{"formula": "Co6Pd", "sg": "C2/m", "xc": "PBEsol", "enthalpy of formation [eV/atom]": 0.06}
{"formula": "zinc-blende GaP", "sg": "F-43m", "expt.": "volume = 20.24 Å³/atom (diffraction)", "xc": "PET-MAD-S 1.6 (machine-learned potential)", "cell volume per atom [A^3/atom]": 20.2}